DFT results

1. Sr2GeO4 in Ama2, #40: PBEsol relative energy E_rel (reference: P21/c structure) 51.64 meV per atom
2. ZrS3 (zirconium sulfide) in P21/m, #11, +2.25% uniaxial strain along [100]: r2SCAN+D3(BJ) frequency of the lowest Γ-point optical mode (negative values denote imaginary frequencies) 82.46 cm^-1
3. Ga3AlPAs3 in Amm2, +1.5% biaxial strain in the (001) plane: DD-PBE0 calculated smallest valence-to-conduction band gap at the same k-point 1.269 eV
4. Si in Ia-3, #206: HSEsol average volume per atom 17.9 Å³/atom; vs experiment: volume = 18.26 Å³/atom (diffraction)
5. In4As3P in Cm, #8: r2SCAN average volume per atom 27.8 Å³/atom
6. Be5Se2Te3 in I-4m2: HSE06 calculated smallest valence-to-conduction band gap at the same k-point 2.696 eV, hole effective mass (harmonic mean over directions) 0.330 m0
7. Tl2ZrBr6 (thallium zirconium bromide) in R-3, #148: LDA (remark: doubtful) hole effective mass (harmonic mean over directions) 0.748 m0
8. LaYPd2O5 (lanthanum yttrium palladium oxide) in Pm, #6: SCAN+rVV10 E_mix (ref. La2Pd2O5 and Y2Pd2O5, both P42/m) 9.108 meV per atom